First-principles data

Crystal  Symmetry  System  Theory  Theoretical band gap [eV]  measured
Sr$_2$Ag$_2$CTe  P-6m2  -  LAK  0.00  -
vacancy-ordered double perovskite cesium hafnium chloride  -  under biaxial strain of +3% in the (110) plane  DFT-HSE06  5.17  unstrained Cs2HfCl6 (Fm-3m): optical gap 5.6 eV (powder, photoluminescence excitation maximum of the intrinsic 375 nm emission)
Cu-In compound CuIn$_4$  C2/m  external pressure of 3 GPa  DFT-PBE  0.00  -
BiSbTe3  R3m  -  GW (G₀W₀@PBE)  0.53  -
Ge3Si2C  P3m1  +2% biaxial strain in the (11-20) plane, other dimensions held  RPBE  0.00  -
lanthanum lutetium oxide (LaLuO$_3$)  P3m1  under biaxial strain of -0.8% in the (0001) plane  DFT-PBEsol  4.15  LaLuO3 (Pnma): optical gap 5.6 eV (at an unstated temperature, on a single crystal)
Ba$_2$PbTi$_3$O$_9$ (barium lead titanium oxide)  P-3m1  -  DFT-HSE06  3.03  -
alpha-cesium lead iodide  Pm-3m  external pressure of 2 GPa  B3LYP  2.05  -
WTiO$_4$ (tungsten titanium oxide)  Cmmm  -  DFT (LDA)  0.00  -
TaWN$_2$ (tantalum tungsten nitride)  Pmm2  under biaxial strain of -3% in the (100) plane  DFT (LDA)  0.00  -
Mo$_2$SSe$_3$  -  2D form, +3% uniaxial strain along the shortest lattice vector  vdW-DF-cx  1.49  -
Zn$_3$HgS$_2$Se$_2$  Cm  -  DFT-PBEsol  0.57  -